{"compound": "YRhH3", "space_group": "Pm-3m", "method": "PBEsol", "D_calc [g/cc]": 6.81, "total density of states (TDOS) at E_F [per eV per atom]": 0.33}
{"compound": "BaNbO2N", "space_group": "Pmma", "method": "HSE06", "mean atomic volume [Å³ per atom]": 13.8}
{"compound": "AgScS2", "space_group": "C222_1", "method": "r2SCAN+rVV10", "E_form [eV atom⁻¹]": -1.44}
{"compound": "KAu3S2", "space_group": "P-3m1", "method": "r2SCAN", "remark": "without LO-TO splitting", "highest-frequency Γ mode without LO–TO splitting [cm-1]": 338}
{"compound": "YNi2Si2", "space_group": "I4/mmm", "method": "phonons alone in PBEsol, at 300 K", "electron λ_mfp(300 K) [nm]": 7.2}
{"compound": "YbAg5", "space_group": "P6_3mc", "method": "r2SCAN", "E_form [eV atom⁻¹]": -0.16}
{"compound": "LiTi2Al3", "space_group": "Cmmm", "method": "PBEsol", "E_form [eV atom⁻¹]": -0.32}
{"compound": "LuSiB3O8", "space_group": "P2_1/c", "method": "HSE06", "theoretical energy gap [eV]": 7.63}
{"compound": "Sr3Ru(CN)4", "space_group": "Cm", "method": "r2SCAN", "high-frequency dielectric constant ε_∞": 5.36}
{"compound": "SrAlSiH", "space_group": "P3m1", "method": "DD-r2SCANH with spin-orbit coupling", "theoretical energy gap [eV]": 1.23, "experiment": "optical gap 0.63 eV (at an unstated temperature, by optical absorption)"}
{"compound": "K4Mg4H3F9", "space_group": "Pm-3n", "method": "r2SCAN", "orientationally averaged coefficient of linear thermal expansion α_L at 300 K from fully quasiharmonic r²SCAN calculations [ppm/K]": 20.9, "proportion of the positive part of the thermal expansion coefficient α at 300 K cancelled by phonons with Grüneisen parameter γ < 0, from the r2SCAN functional [%]": 0.0}
{"compound": "Rb3BaHTe2", "space_group": "I4mm", "method": "r2SCAN", "E_form [eV atom⁻¹]": -1.18}